tetragonal zirconium silicon sulfide (P4/nmm) by DFT-PBEsol -> bulk modulus B 141 GPa [expt.: bulk modulus 141 GPa (tetragonal PbFCl-type, high-pressure synchrotron XRD)]
rhombohedral Pt9Ag17Si (R3m) by DFT-r2SCAN -> bulk modulus B 141 GPa